Relaxed structures from a DFT study of interstitial Au in ZrSiO4 (I41/amd)

They can include metastable forms and reference structures, such as a clean host or a free molecule. Learned potentials proposed many of the starting structures, and made any amorphous part.

A periodic cell (AuO64Si16Zr16, charge -5), relaxed in r2SCAN with forces of up to 0.20 eV/Å left:
97
Lattice="6.6226 -6.6226 5.988 6.6226 6.6226 5.988 -6.6226 -6.6226 5.988" pbc="T T T"
O -1.211 -1.649 2.69
O 1.211 -2.076 2.769
Zr 3.239 1.69 3.55
Si 0.01 -1.745 3.766
O 3.295 -2.805 4.126
O 3.309 -0.381 4.127
O 0.072 -0.479 4.781
O -0.073 -2.91 4.903
Si 3.303 -1.606 5.201
Zr 0.134 -4.997 5.316
O 4.555 -4.586 5.362
O -2.013 -4.995 5.548
O -4.345 -4.659 5.543
O 2.122 1.645 5.637
O 2.271 -5.03 5.696
O 4.624 1.58 5.894
O 2.088 -1.687 6.293
O 4.514 -1.584 6.288
Si 3.676 -5.066 6.715
Zr 6.629 -1.633 6.72
Si -3.135 -4.974 6.79
Zr -0.008 -1.689 6.759
Si 3.29 1.623 6.755
Zr 6.625 4.907 6.778
O 0.192 -6.22 7.138
O 5.34 -5.763 7.072
O -0.131 -3.792 7.195
O 6.74 0.401 7.198
O 6.693 2.82 7.166
O 6.479 -3.576 7.251
Au -4.964 -6.315 7.483
O -3.165 -3.575 7.717
O 3.119 -6.222 7.83
O 3.444 -3.793 7.771
O 3.21 0.399 7.835
O 3.244 2.858 7.824
O -2.024 -5.761 7.893
Zr -3.314 -8.342 8.183
Zr 3.314 -8.269 8.231
Si 6.449 -4.973 8.181
Zr 3.318 -1.692 8.209
Si -0.361 -5.063 8.255
Si 6.662 1.627 8.253
O -1.17 -8.321 8.64
O 1.251 -8.313 8.68
O 1.222 -1.689 8.675
O 7.833 -1.651 8.687
O -1.202 -1.586 8.678
O 5.379 -1.552 8.67
O 5.4 1.636 9.243
O 1.043 -5.03 9.272
O 5.327 -4.996 9.42
O 7.653 -4.653 9.43
O 7.844 1.637 9.372
O -1.243 -4.587 9.608
Si 0.022 -8.287 9.734
Zr 3.183 -4.996 9.651
Si 6.598 -1.639 9.734
Zr 9.966 1.708 9.718
Si 0.007 -1.607 9.765
Zr 3.325 1.668 9.753
O 3.419 -9.44 10.114
O 3.387 -2.909 10.062
O 9.888 -2.851 10.136
O 3.292 -7.042 10.157
O 3.237 -0.479 10.188
O 9.976 -0.419 10.185
O 0.046 -9.477 10.819
O -0.042 -7.041 10.771
O 0.013 -2.805 10.842
O 6.511 -2.815 10.842
O 0 -0.381 10.837
O 6.643 -0.419 10.797
Si 3.335 -8.261 11.222
Zr 6.605 -4.955 11.206
Zr -0.031 -4.913 11.239
Si 3.299 -1.746 11.202
Si 9.912 -1.663 11.224
Zr 0.073 -11.558 11.417
O 2.092 -4.988 11.584
O 4.533 -4.984 11.714
O 2.1 -2.092 12.195
O 2.1 -8.273 12.269
O 4.556 -8.176 12.283
O 8.682 -1.692 12.276
O 11.103 -1.697 12.317
O 4.521 -1.647 12.277
Si 3.273 -4.996 12.705
Zr 6.62 -1.646 12.725
O 6.725 -6.223 13.123
O 6.692 -3.764 13.134
O 3.194 -6.221 13.759
O 3.243 -3.803 13.794
Zr 3.306 -8.253 14.232
Si 6.644 -4.999 14.202
O 5.312 -5.041 15.065
O 7.812 -4.978 15.32

A periodic cell (AuO64Si16Zr16, charge -5, atomic moments summing to 1.4 μB), relaxed in r2SCAN with forces of up to 0.22 eV/Å left:
97
Lattice="6.6226 -6.6226 5.988 6.6226 6.6226 5.988 -6.6226 -6.6226 5.988" pbc="T T T"
Au 1.656 0.344 1.496
O 1.221 -2.023 2.731
O -1.212 -1.648 2.683
Zr 3.249 1.676 3.62
Si 0.024 -1.715 3.748
O 3.281 -2.804 4.116
O 3.344 -0.397 4.157
O 0.063 -0.469 4.788
O -0.039 -2.896 4.878
Si 3.316 -1.629 5.216
Zr 0.137 -4.99 5.302
O 4.545 -4.554 5.376
O -1.993 -4.992 5.547
O -4.334 -4.593 5.507
O 2.273 -5.037 5.69
O 2.101 1.629 5.661
O 4.583 1.581 5.828
O 2.097 -1.694 6.301
O 4.526 -1.624 6.3
Si 3.676 -5.066 6.72
Zr -0.005 -1.695 6.747
Zr 6.629 -1.67 6.731
Si -3.137 -5.035 6.757
Si 3.289 1.616 6.757
Zr 6.593 4.958 6.765
O 0.19 -6.22 7.131
O 5.345 -5.791 7.051
O -0.13 -3.796 7.181
O 6.543 -3.654 7.228
O 6.713 0.401 7.194
O 6.648 2.838 7.156
O -3.231 -3.654 7.741
O 3.122 -6.22 7.836
O 3.443 -3.797 7.787
O 3.242 0.389 7.827
O 3.258 2.856 7.815
O -2.032 -5.791 7.917
Zr -3.282 -8.288 8.201
Zr 3.316 -8.262 8.229
Si -0.364 -5.066 8.248
Si 6.449 -5.034 8.211
Zr 3.315 -1.698 8.22
Si 6.655 1.638 8.242
O -1.162 -8.325 8.65
O 1.256 -8.308 8.682
O 1.214 -1.694 8.667
O 7.834 -1.656 8.681
O -1.214 -1.625 8.668
O 5.387 -1.597 8.666
O 1.04 -5.038 9.276
O 5.412 1.643 9.255
O 7.854 1.655 9.345
O 5.305 -4.992 9.422
O 7.645 -4.593 9.463
O -1.233 -4.553 9.59
Si 0.032 -8.28 9.74
Zr 3.177 -4.989 9.666
Si 6.603 -1.645 9.736
Zr 9.973 1.712 9.718
Si -0.004 -1.629 9.753
Zr 3.33 1.683 9.756
O 3.438 -9.422 10.091
O 3.35 -2.895 10.089
O 9.874 -2.846 10.133
O 3.283 -7.033 10.175
O 3.249 -0.469 10.179
O 9.975 -0.419 10.175
O 0.06 -9.469 10.823
O -0.041 -7.041 10.781
O -0.032 -0.397 10.811
O 6.652 -0.411 10.782
O 0.03 -2.805 10.852
O 6.495 -2.799 10.865
Si 3.331 -8.268 11.22
Zr -0.038 -4.91 11.234
Zr 6.601 -4.942 11.203
Si 3.287 -1.714 11.22
Si 9.902 -1.657 11.217
Zr 0.064 -11.569 11.348
O 2.08 -4.967 11.611
O 4.521 -4.978 11.702
O 2.089 -2.021 12.237
O 2.1 -8.279 12.275
O 4.548 -8.221 12.289
O 8.679 -1.687 12.275
O 11.096 -1.703 12.307
O 4.523 -1.647 12.284
Si 3.279 -4.985 12.715
Zr 6.618 -1.64 12.728
O 6.693 -6.233 13.129
O 6.678 -3.765 13.141
O 3.219 -6.222 13.761
O 3.284 -3.784 13.8
Zr 3.307 -8.29 14.222
Si 6.645 -5.006 14.199
O 5.351 -5.04 15.127
O 7.832 -4.993 15.295

A periodic cell (AuO64Si16Zr16, charge -4, atomic moments summing to 0.8 μB), relaxed in r2SCAN with forces of up to 0.16 eV/Å left:
97
Lattice="6.6226 -6.6226 5.988 6.6226 6.6226 5.988 -6.6226 -6.6226 5.988" pbc="T T T"
Au 1.657 0.314 1.498
O 1.212 -1.986 2.727
O -1.215 -1.646 2.688
Zr 3.276 1.698 3.647
Si 0.012 -1.728 3.758
O 3.273 -2.801 4.112
O 3.303 -0.391 4.129
O 0.054 -0.475 4.788
O -0.038 -2.908 4.879
Si 3.301 -1.616 5.207
Zr 0.136 -4.997 5.302
O 4.538 -4.534 5.389
O -4.363 -4.681 5.545
O -2.011 -4.982 5.559
O 2.273 -5.044 5.687
O 2.084 1.64 5.669
O 4.542 1.587 5.765
O 2.09 -1.682 6.299
O 4.522 -1.61 6.281
Si 3.666 -5.062 6.725
Zr 6.626 -1.649 6.723
Si -3.128 -4.999 6.789
Zr -0.007 -1.695 6.754
Si 3.283 1.621 6.755
Zr 6.585 4.919 6.764
O 0.188 -6.22 7.128
O 5.345 -5.777 7.05
O -0.121 -3.795 7.18
O 6.554 -3.638 7.206
O 6.685 0.406 7.186
O 6.633 2.829 7.16
O 3.124 -6.221 7.839
O 3.433 -3.796 7.788
O -3.241 -3.638 7.761
O 3.262 0.394 7.825
O 3.285 2.857 7.815
O -2.031 -5.776 7.917
Zr -3.273 -8.329 8.2
Zr 3.309 -8.267 8.236
Si -0.353 -5.061 8.243
Si 6.441 -4.998 8.18
Zr 3.317 -1.699 8.213
Si 6.651 1.63 8.248
O -1.168 -8.321 8.646
O 1.251 -8.307 8.674
O 1.22 -1.683 8.669
O -1.209 -1.611 8.687
O 5.389 -1.607 8.659
O 7.837 -1.643 8.676
O 1.04 -5.044 9.28
O 5.419 1.635 9.275
O 7.86 1.649 9.337
O 5.323 -4.982 9.409
O 7.671 -4.676 9.427
O -1.227 -4.533 9.579
Si 0.03 -8.275 9.73
Zr 3.177 -4.997 9.666
Si 6.606 -1.648 9.729
Zr 9.97 1.708 9.726
Si 0.01 -1.616 9.762
Zr 3.338 1.668 9.757
O 3.403 -9.445 10.113
O 3.351 -2.907 10.087
O 9.873 -2.846 10.146
O 3.292 -7.045 10.171
O 3.257 -0.475 10.18
O 9.982 -0.416 10.182
O 0.061 -9.47 10.809
O -0.047 -7.039 10.775
O 6.53 -2.82 10.843
O 0.008 -0.389 10.838
O 6.642 -0.421 10.784
O 0.038 -2.801 10.856
Si 3.328 -8.272 11.226
Zr 6.592 -4.954 11.202
Zr -0.035 -4.913 11.227
Si 3.298 -1.729 11.21
Si 9.905 -1.653 11.226
Zr 0.036 -11.548 11.32
O 2.074 -4.974 11.62
O 4.514 -4.986 11.682
O 2.099 -1.993 12.24
O 2.096 -8.267 12.28
O 4.546 -8.232 12.296
O 8.683 -1.686 12.282
O 11.102 -1.699 12.31
O 4.527 -1.645 12.279
Si 3.283 -4.993 12.709
Zr 6.625 -1.643 12.721
O 6.673 -6.228 13.133
O 6.651 -3.764 13.141
O 3.248 -6.217 13.77
O 3.301 -3.793 13.797
Zr 3.309 -8.27 14.231
Si 6.651 -5 14.201
O 5.394 -5.033 15.193
O 7.85 -4.982 15.287

A periodic cell (AuO64Si16Zr16, charge +1), relaxed in r2SCAN with forces of up to 0.16 eV/Å left:
97
Lattice="6.6226 -6.6226 5.988 6.6226 6.6226 5.988 -6.6226 -6.6226 5.988" pbc="T T T"
O 1.268 -1.721 2.645
O -1.153 -1.969 2.784
Si 0.171 -1.804 3.816
Zr 3.33 1.647 3.759
O 3.329 -2.885 4.175
O 3.315 -0.445 4.188
O 0.126 -2.979 4.888
O 0.24 -0.559 4.894
Zr 0.01 -5.024 5.26
Si 3.333 -1.671 5.254
O -4.491 -4.962 5.639
O 2.092 -4.96 5.634
O -2.068 -4.976 5.68
O 4.546 -4.986 5.737
O 4.532 1.643 5.686
O 2.095 1.651 5.693
O 4.56 -1.667 6.317
O 2.142 -1.695 6.361
Si -3.295 -4.971 6.741
Si 3.269 -4.975 6.741
Zr 6.641 -1.632 6.739
Zr 6.667 4.94 6.709
Zr 0.034 -1.692 6.767
Si 3.316 1.631 6.755
O 6.812 -6.114 7.1
O 6.767 -3.689 7.093
O 0.009 -6.214 7.188
O -0.016 -3.771 7.192
O 6.621 0.438 7.166
O 6.629 2.867 7.158
O -3.309 -6.194 7.811
O 3.082 -6.2 7.796
O -3.299 -3.753 7.818
O 3.255 -3.763 7.831
O 3.326 0.417 7.819
O 3.303 2.851 7.822
Zr 3.179 -8.354 8.227
Zr -3.281 -8.286 8.235
Si -0.038 -4.987 8.245
Si 6.775 -4.862 8.177
Zr 3.334 -1.658 8.233
Si 6.633 1.652 8.241
O 1.17 -8.336 8.633
O -1.232 -8.267 8.661
O -1.211 -1.665 8.656
O 1.229 -1.661 8.677
O 5.421 -1.685 8.671
O 7.867 -1.662 8.689
Au 5.198 -6.581 9.063
O 5.468 -4.578 9.221
O -1.243 -5.001 9.323
O 7.884 -4.949 9.34
O 5.419 1.648 9.317
O 7.862 1.637 9.29
O 1.155 -4.934 9.351
Si -0.024 -8.281 9.737
Si 0 -1.659 9.735
Si 6.64 -1.678 9.741
Zr 3.329 1.645 9.75
Zr 9.94 1.646 9.742
Zr 3.154 -4.882 9.762
O 3.269 -9.504 10.162
O 3.074 -7.067 10.186
O 3.288 -2.856 10.165
O 9.989 -2.884 10.186
O 3.338 -0.429 10.158
O 9.957 -0.442 10.181
O -0.01 -9.495 10.793
O 0.014 -7.055 10.797
O -0.011 -2.876 10.819
O 6.66 -2.879 10.841
O 6.625 -0.461 10.814
O -0.004 -0.45 10.813
Zr 0.026 -11.581 11.213
Si 3.274 -8.293 11.246
Si 3.32 -1.634 11.231
Zr -0.027 -4.977 11.26
Zr 6.666 -4.95 11.27
Si 9.966 -1.66 11.252
O 4.527 -5 11.602
O 2.082 -4.923 11.678
O 4.552 -8.266 12.246
O 2.101 -1.653 12.291
O 4.539 -1.663 12.295
O 8.715 -1.709 12.298
O 2.097 -8.298 12.351
O 11.158 -1.627 12.373
Si 3.337 -4.979 12.722
Zr 6.613 -1.668 12.719
O 6.612 -6.194 13.15
O 6.607 -3.772 13.151
O 3.331 -6.197 13.793
O 3.36 -3.756 13.789
Zr 3.324 -8.284 14.238
Si 6.618 -4.988 14.235
O 5.408 -4.979 15.314
O 7.85 -4.981 15.289

A periodic cell (AuO64Si16Zr16, charge +1), relaxed in r2SCAN with forces of up to 0.17 eV/Å left:
97
Lattice="6.6226 -6.6226 5.988 6.6226 6.6226 5.988 -6.6226 -6.6226 5.988" pbc="T T T"
O -1.202 -1.608 2.627
O 1.221 -1.639 2.669
Si -0.008 -1.629 3.73
Zr 3.323 1.65 3.764
O 3.301 -2.871 4.176
O 3.266 -0.432 4.183
O -0.031 -2.853 4.8
O -0.007 -0.413 4.809
Zr 0.005 -4.945 5.227
Si 3.25 -1.648 5.237
O -2.076 -4.986 5.625
O 4.453 -4.994 5.623
O 2.077 1.682 5.647
O 2.053 -4.92 5.655
O 4.519 1.673 5.672
O -4.504 -5.264 5.771
O 2.047 -1.667 6.316
O 4.444 -1.591 6.342
Si 3.261 -4.938 6.729
Zr -0.003 -1.636 6.741
Si 3.287 1.683 6.726
Zr 6.617 4.987 6.741
Si -3.171 -5.07 6.8
Zr 6.442 -1.547 6.75
O 6.557 -6.162 7.147
O -0.008 -6.167 7.154
O -0.026 -3.729 7.166
O 6.374 -3.728 7.168
O 6.586 0.483 7.157
O 6.618 2.91 7.151
O 3.276 -6.152 7.785
O 3.308 -3.712 7.79
O 3.27 0.468 7.811
O 3.285 2.891 7.806
O -3.205 -6.249 7.871
O -3.103 -3.826 7.882
Zr -3.324 -8.301 8.235
Zr 3.317 -8.235 8.197
Si -0.002 -4.953 8.235
Si 6.565 -4.952 8.233
Zr 3.262 -1.634 8.247
Si 6.609 1.703 8.222
O -1.24 -8.238 8.614
O 7.814 -1.676 8.587
O 1.214 -8.275 8.719
O -1.239 -1.635 8.67
O 1.199 -1.644 8.666
O 5.372 -1.58 8.67
O 7.843 -4.927 9.236
O -1.196 -4.977 9.341
O 5.388 -4.959 9.34
O 1.227 -4.948 9.296
O 5.387 1.677 9.283
O 7.825 1.687 9.29
Si -0.065 -8.254 9.723
Zr 3.306 -4.909 9.717
Si -0.019 -1.658 9.733
Si 6.627 -1.639 9.714
Zr 3.333 1.657 9.688
Zr 9.896 1.671 9.708
O 3.507 -9.387 10.071
O 3.422 -6.967 10.08
O 9.904 -2.855 10.147
O 3.294 -2.84 10.146
O 3.294 -0.411 10.137
O 9.889 -0.43 10.144
O -0.259 -9.483 10.777
O -0.075 -7.045 10.811
O -0.008 -2.867 10.803
O 6.617 -2.859 10.783
O -0.034 -0.437 10.799
O 6.657 -0.414 10.778
Zr -0.162 -11.647 11.207
Si 3.445 -8.14 11.156
Zr 0.001 -4.942 11.214
Zr 6.611 -4.946 11.226
Si 3.301 -1.625 11.222
Si 9.905 -1.646 11.228
O 2.088 -4.957 11.648
O 4.532 -4.951 11.668
Au 1.87 -9.88 11.996
O 2.129 -7.878 12.203
O 4.549 -8.223 12.324
O 2.084 -1.629 12.296
O 4.53 -1.64 12.271
O 8.694 -1.644 12.305
O 11.138 -1.639 12.282
Si 3.305 -4.959 12.722
Zr 6.607 -1.635 12.717
O 6.663 -6.167 13.163
O 6.62 -3.723 13.158
O 3.307 -6.165 13.816
O 3.296 -3.741 13.795
Si 6.63 -4.942 14.229
Zr 3.331 -8.237 14.255
O 5.379 -5 15.273
O 7.821 -4.9 15.354

A periodic cell (AuO64Si16Zr16, atomic moments summing to 0.8 μB), relaxed in r2SCAN with forces of up to 0.13 eV/Å left:
97
Lattice="6.6226 -6.6226 5.988 6.6226 6.6226 5.988 -6.6226 -6.6226 5.988" pbc="T T T"
O -1.171 -1.673 2.634
O 1.246 -1.63 2.647
Si 0.032 -1.645 3.717
Zr 3.256 1.649 3.73
O 3.294 -2.874 4.143
O 3.317 -0.439 4.147
O 0.017 -2.861 4.776
O -0.002 -0.419 4.782
Zr -0.058 -4.935 5.206
Si 3.308 -1.659 5.22
O -4.574 -4.957 5.646
O -2.164 -4.915 5.586
O 4.517 -4.882 5.585
O 2.076 -5.005 5.696
O 2.073 1.645 5.655
O 4.513 1.623 5.662
O 2.084 -1.656 6.288
O 4.511 -1.642 6.309
Si -3.344 -4.964 6.705
Si 3.356 -4.949 6.705
Zr -0.001 -1.602 6.707
Zr 6.615 -1.65 6.718
Si 3.297 1.613 6.721
Zr 6.626 4.979 6.713
O -0.46 -6.003 7.074
O -0.083 -3.637 7.099
O 6.623 0.438 7.134
O 6.63 2.871 7.145
O 6.595 -6.177 7.151
O 6.604 -3.735 7.171
O 3.696 -6.172 7.728
O -3.341 -6.187 7.774
O -3.332 -3.748 7.778
O 3.304 -3.749 7.801
O 3.273 0.404 7.794
O 3.339 2.815 7.803
Zr 3.403 -8.39 8.216
Zr -3.307 -8.277 8.21
Au 1.463 -6.584 8.204
Si 6.603 -4.958 8.22
Si -0.186 -4.789 8.206
Zr 3.303 -1.658 8.222
Si 6.62 1.648 8.215
O -1.209 -8.298 8.631
O 7.841 -1.637 8.637
O -1.229 -1.64 8.655
O 1.213 -1.637 8.653
O 5.398 -1.63 8.652
O 1.236 -8.82 8.781
O 7.823 -4.978 9.286
O -1.314 -4.879 9.34
O 5.411 -4.916 9.329
O 1.07 -4.608 9.325
O 5.397 1.635 9.282
O 7.834 1.649 9.293
Si -0.01 -8.362 9.729
Zr 3.353 -4.933 9.728
Si -0.01 -1.637 9.722
Si 6.625 -1.634 9.714
Zr 9.915 1.649 9.709
Zr 3.286 1.65 9.713
O 3.417 -9.507 10.148
O 3.404 -7.052 10.148
O 3.322 -2.871 10.142
O 9.929 -2.89 10.108
O 3.302 -0.431 10.146
O 9.932 -0.446 10.163
O 0.024 -7.082 10.757
O 6.619 -2.871 10.768
O -0.04 -2.832 10.827
O -0.015 -0.415 10.788
O 6.638 -0.436 10.816
O -0.138 -9.511 10.867
Zr -0.023 -11.585 11.213
Si 3.34 -8.278 11.207
Zr 6.61 -4.958 11.209
Zr -0.034 -4.936 11.224
Si 3.302 -1.65 11.209
Si 9.933 -1.696 11.204
O 2.083 -4.984 11.602
O 4.51 -4.955 11.635
O 2.092 -8.3 12.25
O 4.533 -8.261 12.306
O 8.715 -1.801 12.263
O 2.082 -1.657 12.273
O 4.516 -1.671 12.279
O 11.16 -1.725 12.27
Si 3.28 -4.972 12.702
Zr 6.585 -1.712 12.691
O 6.617 -6.174 13.13
O 6.558 -3.775 13.082
O 3.287 -6.19 13.774
O 3.275 -3.749 13.768
Zr 3.308 -8.284 14.2
Si 6.602 -4.956 14.2
O 5.377 -4.959 15.252
O 7.818 -4.967 15.273

A periodic cell (AuO64Si16Zr16, charge -1), relaxed in r2SCAN with forces of up to 0.26 eV/Å left:
97
Lattice="6.6226 -6.6226 5.988 6.6226 6.6226 5.988 -6.6226 -6.6226 5.988" pbc="T T T"
O -1.18 -1.624 2.618
O 1.238 -1.662 2.652
Si 0.013 -1.657 3.719
Zr 3.325 1.613 3.735
O 3.303 -2.897 4.15
O 3.287 -0.462 4.17
O 0.025 -2.891 4.771
O 0.018 -0.443 4.799
Zr 0.025 -4.969 5.221
Si 3.256 -1.676 5.219
O -2.055 -5.027 5.637
O 4.509 -5.003 5.649
O -4.483 -5.181 5.704
O 2.072 -4.944 5.662
O 2.072 1.633 5.657
O 4.525 1.651 5.652
O 2.051 -1.692 6.298
O 4.449 -1.646 6.327
Si 3.291 -4.967 6.722
Zr -0.014 -1.667 6.729
Si 3.3 1.647 6.716
Zr 6.618 4.97 6.721
Si -3.209 -5.13 6.766
Zr 6.446 -1.507 6.769
O 6.598 -6.193 7.142
O -0.007 -3.766 7.144
O 6.588 0.515 7.131
O -0.002 -6.205 7.155
O 6.489 -3.763 7.166
O 6.619 2.919 7.166
O -3.246 -6.34 7.817
O 3.285 -6.189 7.764
O 3.322 -3.74 7.782
O 3.306 0.436 7.802
O 3.312 2.861 7.791
O -3.136 -3.911 7.856
Zr -3.325 -8.441 8.178
Zr 3.33 -8.282 8.231
Si -0.003 -4.982 8.217
Si 6.594 -4.989 8.231
Zr 3.269 -1.65 8.237
Si 6.633 1.707 8.228
O -1.243 -8.278 8.615
O 7.816 -1.555 8.618
O 1.198 -8.329 8.698
O -1.227 -1.712 8.651
O 1.209 -1.665 8.665
O 5.376 -1.602 8.675
O -1.19 -5.008 9.322
O 1.229 -4.965 9.264
O 5.395 -4.979 9.312
O 7.845 -4.982 9.259
O 7.855 1.613 9.282
O 5.418 1.662 9.292
Si -0.058 -8.297 9.728
Zr 3.304 -4.94 9.717
Si -0.023 -1.669 9.717
Si 6.627 -1.639 9.723
Zr 9.971 1.635 9.722
Zr 3.354 1.698 9.711
O 3.381 -7.032 9.995
O 3.508 -9.419 10.079
O 9.89 -2.904 10.137
O 3.336 -2.849 10.095
O 3.318 -0.427 10.139
O 9.862 -0.455 10.205
O -0.268 -9.518 10.777
O -0.024 -7.066 10.8
O -0.028 -2.872 10.793
O 6.635 -2.888 10.76
O -0.031 -0.439 10.773
O 6.624 -0.442 10.816
Zr -0.067 -11.626 11.209
Si 3.334 -8.077 11.248
Zr 6.583 -4.984 11.226
Zr 0.036 -4.936 11.194
Si 3.309 -1.662 11.197
Si 9.9 -1.704 11.225
O 4.507 -5.082 11.631
O 2.076 -4.753 11.572
Au 1.854 -9.512 12.162
O 4.617 -8.301 12.263
O 2.08 -1.673 12.254
O 4.531 -1.722 12.261
O 8.692 -1.713 12.316
O 11.142 -1.685 12.277
O 2.605 -6.935 12.353
Si 3.24 -5.289 12.688
Zr 6.617 -1.671 12.723
O 6.608 -3.761 13.132
O 6.658 -6.196 13.182
O 3.214 -3.898 13.737
O 3.752 -6.141 14.063
Zr 3.331 -8.187 14.175
Si 6.649 -4.957 14.231
O 5.472 -4.91 15.345
O 7.875 -4.913 15.313

A periodic cell (AuO64Si16Zr16, charge -1), relaxed in r2SCAN with forces of up to 0.29 eV/Å left:
97
Lattice="6.6226 -6.6226 5.988 6.6226 6.6226 5.988 -6.6226 -6.6226 5.988" pbc="T T T"
O -1.255 -1.664 2.665
O 1.185 -1.673 2.675
Si -0.042 -1.656 3.735
Zr 3.036 1.535 3.859
O 3.383 -2.888 4.179
O 3.18 -0.487 4.166
O -0.066 -2.879 4.781
O -0.029 -0.453 4.832
Zr -0.003 -4.968 5.231
Si 3.292 -1.682 5.253
O -4.575 -5.055 5.65
O 4.491 -5.132 5.622
O 2.136 -4.891 5.627
O -2.125 -5.038 5.725
O 4.437 1.566 5.681
O 1.992 1.598 5.751
O 2.063 -1.774 6.306
O 4.488 -1.449 6.298
Zr -0.032 -1.652 6.71
Zr 6.6 4.95 6.746
Si -3.386 -5.022 6.752
Si 3.313 -4.833 6.834
Zr 6.523 -1.697 6.763
Si 3.255 1.586 6.798
O -0.005 -3.732 7.02
O 0.262 -6.173 7.112
O 6.532 -6.21 7.201
O 6.716 -3.783 7.172
O 6.594 0.415 7.204
O 6.55 2.857 7.193
O 4.159 -3.595 7.526
O -3.435 -6.221 7.847
O 3.388 -6.202 7.818
O -3.509 -3.759 7.787
O 3.289 2.832 7.836
O 3.239 0.367 7.862
O 2.106 -4.184 8.028
Si 0.623 -4.935 8.121
Zr -3.34 -8.317 8.235
Zr 3.29 -8.288 8.249
Zr 3.284 -1.833 8.202
Si 6.493 -4.975 8.251
Si 6.578 1.64 8.266
O 1.165 -1.639 8.634
O 1.193 -8.304 8.719
O -1.241 -8.205 8.653
O 7.781 -1.668 8.678
O -1.271 -1.623 8.718
O 5.363 -1.606 8.691
Au -1.386 -4.173 8.917
O 5.361 1.617 9.337
O 7.811 1.654 9.32
O 5.334 -5.02 9.388
O 7.698 -4.984 9.36
O 1.122 -5.528 9.585
Si -0.051 -8.282 9.765
Zr 3.217 -5.061 9.774
Si 6.571 -1.656 9.758
Si 0.001 -1.638 9.755
Zr 3.264 1.573 9.756
Zr 9.922 1.614 9.803
O 3.275 -9.559 10.189
O 3.337 -7.124 10.193
O 3.27 -2.955 10.163
O 9.82 -2.93 10.173
O 3.27 -0.511 10.169
O 9.844 -0.498 10.166
O -0.089 -9.535 10.804
O 0.083 -2.863 10.837
O 6.576 -2.882 10.825
O 6.603 -0.45 10.836
O 0.001 -0.442 10.839
O -0.159 -7.132 10.902
Zr -0.069 -11.609 11.245
Si 3.284 -1.72 11.233
Si 9.887 -1.706 11.245
Si 3.267 -8.344 11.258
Zr -0.06 -5.038 11.287
Zr 6.507 -4.968 11.269
O 2.04 -4.965 11.728
O 4.473 -5.003 11.713
O 2.022 -8.271 12.299
O 2.079 -1.714 12.326
O 4.511 -1.687 12.306
O 8.693 -1.71 12.345
O 11.134 -1.727 12.277
O 4.474 -8.342 12.352
Si 3.26 -4.985 12.782
Zr 6.607 -1.638 12.753
O 6.56 -6.191 13.159
O 6.569 -3.739 13.181
O 3.255 -6.216 13.834
O 3.292 -3.765 13.84
Zr 3.203 -8.271 14.235
Si 6.586 -4.974 14.236
O 5.368 -5.002 15.298
O 7.803 -4.982 15.301

A periodic cell (AuO64Si16Zr16, charge -2, atomic moments summing to 0.8 μB), relaxed in r2SCAN with forces of up to 0.27 eV/Å left:
97
Lattice="6.6226 -6.6226 5.988 6.6226 6.6226 5.988 -6.6226 -6.6226 5.988" pbc="T T T"
O 1.172 -1.619 2.648
O -1.258 -1.694 2.705
Zr 3.102 1.681 3.692
Si -0.018 -1.683 3.756
O 3.331 -0.396 4.087
O 3.201 -2.823 4.216
O 0.047 -2.924 4.812
O 0.034 -0.506 4.86
Zr -0.007 -5.003 5.232
Si 3.284 -1.55 5.233
O 4.503 -4.972 5.523
O 2.127 -5.178 5.591
O -4.558 -4.99 5.616
O -2.14 -4.985 5.638
O 2.038 1.698 5.643
O 4.476 1.691 5.681
O 4.522 -1.646 6.295
O 2.126 -1.183 6.281
Si -3.364 -4.962 6.706
Zr 6.627 -1.682 6.713
Zr 0.006 -1.613 6.738
Si 3.254 1.719 6.72
Zr 6.57 5.016 6.744
Si 3.442 -4.952 6.778
O -0.109 -6.262 7.148
O 6.447 -6.146 7.15
O 6.786 -3.722 7.095
O -0.346 -3.87 7.191
O 6.581 0.453 7.152
O 6.574 2.904 7.165
Au 1.951 -3.473 7.617
O 3.274 -6.277 7.756
O -3.413 -6.184 7.766
O -3.38 -3.739 7.771
O 3.312 0.546 7.844
O 3.229 2.928 7.799
O 4.593 -4.224 7.883
Zr -3.361 -8.269 8.225
Zr 3.265 -8.259 8.235
Si 6.248 -4.881 8.212
Zr 3.402 -1.477 8.236
Si 6.581 1.673 8.221
Si -0.225 -5.101 8.27
O 1.169 -8.266 8.643
O 5.45 -1.614 8.624
O -1.272 -8.292 8.657
O -1.241 -1.649 8.654
O 7.864 -1.642 8.67
O 1.206 -1.41 8.739
O 7.652 -4.868 9.248
O -1.418 -5.04 9.34
O 7.798 1.642 9.29
O 5.371 1.676 9.306
O 1.003 -5.153 9.354
O 5.405 -5.404 9.577
Si -0.046 -8.272 9.716
Zr 3.345 -4.981 9.66
Si 6.639 -1.663 9.722
Si -0.042 -1.6 9.744
Zr 3.277 1.692 9.737
Zr 9.89 1.654 9.74
O 3.223 -7.066 10.146
O 9.901 -2.881 10.132
O 3.346 -2.844 10.102
O 9.959 -0.464 10.112
O 3.264 -9.495 10.167
O 3.354 -0.405 10.173
O -0.019 -9.499 10.767
O -0.075 -7.083 10.82
O -0.027 -2.863 10.764
O 6.546 -2.89 10.774
O 6.59 -0.452 10.791
O -0.099 -0.414 10.842
Zr -0.025 -11.569 11.227
Si 3.276 -8.263 11.223
Zr -0.076 -4.968 11.223
Zr 6.555 -5.025 11.237
Si 3.288 -1.659 11.208
Si 9.905 -1.661 11.206
O 2.026 -4.929 11.642
O 4.488 -4.866 11.727
O 8.664 -1.673 12.249
O 4.491 -8.283 12.283
O 2.061 -8.244 12.291
O 4.483 -1.671 12.309
O 11.112 -1.688 12.292
O 2.04 -1.646 12.25
Si 3.231 -4.926 12.726
Zr 6.581 -1.693 12.7
O 6.573 -6.142 13.141
O 6.621 -3.715 13.162
O 3.253 -6.166 13.781
O 3.201 -3.719 13.822
Zr 3.312 -8.262 14.193
Si 6.59 -4.942 14.216
O 7.808 -4.965 15.289
O 5.363 -4.93 15.259
